{"formula": "spinel CdGa2O4", "sg": "Fd-3m", "experiment": "band gap = 3.5 eV (powder, diffuse reflectance)", "xc": "GGA-PBEsol", "computed largest energy gap near the Fermi level [eV]": 1.459, "computed HOMO-LUMO gap [eV]": 1.459}
{"formula": "tetragonal La2Y2ScAl3O12", "sg": "P-4, No. 81", "xc": "MACE-MPA-0+D3(BJ) (machine-learned potential)", "remark": "doubtful: the cell and its end members may not have kept one structure", "mixing enthalpy with respect to I-42m LaYAl2O6 and I-42m LaYSc2O6 [meV/atom]": 8.827}
{"formula": "tetragonal Li2Fe2PAs", "sg": "P4mm, No. 99", "case": "neutral missing arsenic atom, vs. pure elements, 24 atoms/cell", "xc": "GGA-PBEsol", "remark": "doubtful", "defect formation enthalpy ΔHf [eV]": 3.29}
{"formula": "orthorhombic ordered PtSi0.5Ge0.5", "sg": "Pmc2_1, No. 26", "case": "(0 1 0) facet, 18.3 Å thin film", "xc": "GGA-PBE", "surface energy [J m⁻²]": 1.59}